First-principles data

crystal & symmetry & system & method & remark & result & measured \\
\hline
ScInN2 & R-3m & +2% biaxial strain in the (0001) plane & PBEsol & without LO-TO splitting & highest-frequency Γ mode without LO–TO splitting 556 cm^-1 & - \\
ordered Sn$_{0.25}$Si$_{0.25}$Ge$_{0.5}$ & Cm & - & PBEsol & - & formation energy per atom 0.08 eV/atom & - \\
zincblende CuBr & - & - & PET-MAD-S 1.6 (machine-learned potential) & without LO-TO splitting & highest-frequency Γ mode without LO–TO splitting 136 cm^-1 & highest zone-centre phonon = 138 cm⁻¹ (single crystal, 80 K, Raman) \\
TiCo & Pm-3m & - & WC & - & mean atomic volume 12.7 A^3/atom & - \\
InAlSe3 & P63/mmc & - & PBE & doubtful: it includes the strain energy of another functional's geometry & formation energy per atom -0.55 eV/atom & - \\
Li$_{3}$NbS$_{4}$ (lithium niobium sulfide) & P$\bar{4}$3m & (001) in-plane biaxial strain of +2.25%, no out-of-plane cell relaxation & PBEsol & without LO-TO splitting & highest-frequency Γ mode without LO–TO splitting 479 cm^-1 & - \\
beta1-NiZn & - & - & PBEsol & - & density ρ 8.944 g/cc; ⟨d$_{NN}$⟩ 2.485 Å; a 2.669 Å; unit cell dimension c 3.234 Å; average Zn-site bond length (12 nearest neighbors) 2.546 Å & a = 2.751, c = 3.211 Å (tetragonal) \\
intermetallic NiCuAl$_{2}$ & P4/mmm & +1.5% (001) biaxial strain & PET-OMAD-S (machine-learned potential) & - & min. optical phonon freq. at Γ (imag. as negative) 150.0 cm^-1 & - \\